Calculated properties

[evGW0 from r2SCAN] Y3GaO6 (yttrium gallium oxide) (Cmc21): Eg^dir (evGW₀) = 6.43 eV [lab value: band gap 5.49 eV (powder, UV-visible absorption)]
[evGW0 from r2SCAN] Rb2Pt(CN)4 (Imma): Eg^dir (evGW₀) = 4.75 eV
[evGW0 from r2SCAN] aluminium tetraoxycarbide (Cmc21): Eg^dir (evGW₀) = 6.66 eV
[evGW0 from r2SCAN] CaHgO2 (calcium mercury oxide) (R-3m): Eg^dir (evGW₀) = 5.06 eV
[evGW0 from r2SCAN] SrZrGeO5 (C2/c): Eg^dir (evGW₀) = 6.62 eV
[evGW0 from r2SCAN] CdZn3Te4 (P-43m): Eg^dir (evGW₀) = 2.40 eV
[evGW0 from r2SCAN] Au2SnO3 (gold tin oxide) (P212121): Eg^dir (evGW₀) = 0.97 eV
[evGW0 from r2SCAN] Ba2Y2O5 (C2/m): Eg^dir (evGW₀) = 5.23 eV